Calculated properties

Formula	Symmetry	System	Functional	Remark	Result	expt.
orthorhombic ordered CaAl1.5Ga2.5	Amm2	+1% equibiaxial strain in (010)	rSCAN	-	near-Fermi-level density of states (DOS, window half-width ≈ 0.2 eV) 0.209 states/eV per atom	-
Zr2FeIr2CoGa2	P-4m2	-	DFT-LDA	-	near-Fermi-level density of states (DOS, window half-width ≈ 0.2 eV) 0.476 states/eV per atom; spin polarisation near the Fermi level -13.54 %; largest on-site spin moment 0.738 μ_B	-
orthorhombic Mo3Ta	Immm	-1% uniaxial deformation along [001]	optB88-vdW	-	near-Fermi-level density of states (DOS, window half-width ≈ 0.2 eV) 0.489 states/eV per atom; mean carrier speed at the Fermi energy 7.507 10⁵ m/s	-
monoclinic Sn2NbSe2S4	C2/m	+0.75% equibiaxial strain in (001)	TM	-	near-Fermi-level density of states (DOS, window half-width ≈ 0.2 eV) 0.266 states/eV per atom	-
W2Pt4Ni3	C2/m	+1.2% uniaxial strain along [100]	HISS	-	near-Fermi-level density of states (DOS, window half-width ≈ 0.2 eV) 0.335 states/eV per atom	-
IrNiGe2Si2	R-3m	-	DFT-LDA	-	near-Fermi-level density of states (DOS, window half-width ≈ 0.2 eV) 0.323 states/eV per atom	-
TiRh2Al5	Cm	-	r²SCAN+D3(BJ)	-	near-Fermi-level density of states (DOS, window half-width ≈ 0.2 eV) 0.472 states/eV per atom	-
tetragonal Ag3Ni2	I4/mmm	-	AM05+SOC	-	near-Fermi-level density of states (DOS, window half-width ≈ 0.2 eV) 0.882 states/eV per atom; largest on-site spin moment 0.486 μ_B; maximum absolute local orbital moment 0.051 μ_B	-
hexagonal VSe (vanadium(II) selenide)	P6_3/mmc	+2% (0001) biaxial strain, out-of-plane dimension fixed	TASK	not the ground state	near-Fermi-level density of states (DOS, window half-width ≈ 0.2 eV) 0.201 states/eV per atom; mean carrier speed at the Fermi energy 1.657 10⁵ m/s; spin polarisation near the Fermi level 100 %; largest on-site spin moment 2.798 μ_B	-
rhombohedral ordered AlP0.2As0.8	R-3m	+3.6% axial strain along [0001] at fixed cross-section	MVS	-	near-Fermi-level density of states (DOS, window half-width ≈ 0.2 eV) 0.261 states/eV per atom	-
cubic Pd6Sc2B	Fm-3m	-	r²SCAN-L	-	near-Fermi-level density of states (DOS, window half-width ≈ 0.2 eV) 0.708 states/eV per atom	-
orthorhombic ordered ScSe0.2S0.8	Immm	-	HSEsol	-	near-Fermi-level density of states (DOS, window half-width ≈ 0.2 eV) 0.418 states/eV per atom	-
tetragonal USbTe	P4/nmm	-	rVV10+SOC	-	near-Fermi-level density of states (DOS, window half-width ≈ 0.2 eV) 1.529 states/eV per atom; largest on-site spin moment 2.106 μ_B; maximum absolute local orbital moment 2.501 μ_B	ordered moment 1.93 μB (tetragonal P4/nmm, single crystal, for U, magnetization)
monoclinic MoTa	C2/m	-	r²SCAN+SOC	-	near-Fermi-level density of states (DOS, window half-width ≈ 0.2 eV) 0.606 states/eV per atom	-
hexagonal ordered Sn2CTe0.5Se0.5	P-6m2	-	DFT-LDA	-	near-Fermi-level density of states (DOS, window half-width ≈ 0.2 eV) 0.404 states/eV per atom	-
monoclinic ordered Pd4Te0.5Se0.5	C2	+2% equibiaxial strain in (001)	r²SCAN+rVV10	-	near-Fermi-level density of states (DOS, window half-width ≈ 0.2 eV) 0.622 states/eV per atom	-
orthorhombic In2AuNi2Pd	Cmmm	-	r2SCAN meta-GGA	-	near-Fermi-level density of states (DOS, window half-width ≈ 0.2 eV) 0.582 states/eV per atom	-
trigonal Sc2C (discandium carbide)	P-3m1	-1.5% equibiaxial strain in (0001)	rVV10	-	near-Fermi-level density of states (DOS, window half-width ≈ 0.2 eV) 0.847 states/eV per atom; mean carrier speed at the Fermi energy 2.006 10⁵ m/s; energy relative to the unstrained structure 6.252 meV per atom; average in-plane stress (σ_xx + σ_yy)/2 (tensile > 0) -3.817 GPa	-
orthorhombic PdIrCa	Imma	lattice fixed to that of CaIrNi	DFT (PBEsol)	-	near-Fermi-level density of states (DOS, window half-width ≈ 0.2 eV) 0.539 states/eV per atom	-
cubic SnAlCa6O2	Fm-3m	-	DFT (PBEsol)	-	near-Fermi-level density of states (DOS, window half-width ≈ 0.2 eV) 0.625 states/eV per atom	-
tetragonal ordered Al2BiSe0.5S0.5	I-4m2	-	r²SCAN+D3(BJ)	-	near-Fermi-level density of states (DOS, window half-width ≈ 0.2 eV) 0.265 states/eV per atom	-
tetragonal CoCaSb2	P4/nmm	pressurized to 6 GPa	r2SCAN meta-GGA	-	near-Fermi-level density of states (DOS, window half-width ≈ 0.2 eV) 0.505 states/eV per atom; spin polarisation near the Fermi level -2.41 %; largest on-site spin moment 0.876 μ_B	-
IrRhNiAg	Cmm2	-	optPBE-vdW	-	near-Fermi-level density of states (DOS, window half-width ≈ 0.2 eV) 1.489 states/eV per atom; mean carrier speed at the Fermi energy 2.842 10⁵ m/s; spin polarisation near the Fermi level -11.96 %; largest on-site spin moment 0.476 μ_B	-
tetragonal Al2Ga2Lu	I4/mmm	+1% equibiaxial strain in (001)	AM05	-	near-Fermi-level density of states (DOS, window half-width ≈ 0.2 eV) 0.419 states/eV per atom	-
antiperovskite tetracobalt nitride	-	-1% uniaxial deformation along [001]	MS-PBEl	-	near-Fermi-level density of states (DOS, window half-width ≈ 0.2 eV) 0.796 states/eV per atom; spin polarisation near the Fermi level -71.25 %; largest on-site spin moment 2.036 μ_B	Co4N (Pm-3m): ordered moment 1.48 μB (film, for Co, 300 K, XMCD)
hexagonal InZnLa	P6_3mc	-	PBEsol+D3(BJ)	-	near-Fermi-level density of states (DOS, window half-width ≈ 0.2 eV) 0.178 states/eV per atom	-
tetragonal CoRh2Ge	I4/mmm	-	HSE06 hybrid DFT	-	near-Fermi-level density of states (DOS, window half-width ≈ 0.2 eV) 0.256 states/eV per atom; spin polarisation near the Fermi level 8.70 %; largest on-site spin moment 2.236 μ_B	-
hexagonal Ni5Mn	P-62m	-	PBEsol+SOC	-	near-Fermi-level density of states (DOS, window half-width ≈ 0.2 eV) 1.434 states/eV per atom; largest on-site spin moment 2.940 μ_B; maximum absolute local orbital moment 0.046 μ_B	-
monoclinic Al5Cu4Ru	C2/m	-	SCAN+rVV10	-	near-Fermi-level density of states (DOS, window half-width ≈ 0.2 eV) 0.336 states/eV per atom	-
Fe2Co2Pd3	R3m	+2.4% biaxial strain in the (0001) plane	DFT (PBEsol)	-	near-Fermi-level density of states (DOS, window half-width ≈ 0.2 eV) 0.980 states/eV per atom; spin polarisation near the Fermi level -64.00 %; largest on-site spin moment 2.895 μ_B; energy relative to the unstrained structure 9.041 meV per atom; average in-plane stress (σ_xx + σ_yy)/2 (tensile > 0) 4.800 GPa	-
monoclinic ZrSeTe	C2/m	+0.8% uniaxial deformation along [010]	SOGGA	-	near-Fermi-level density of states (DOS, window half-width ≈ 0.2 eV) 0.151 states/eV per atom	-
HgGaSSe	P63mc	on the lattice of InGaSSe	r²SCAN+D4	-	near-Fermi-level density of states (DOS, window half-width ≈ 0.2 eV) 0.594 states/eV per atom	-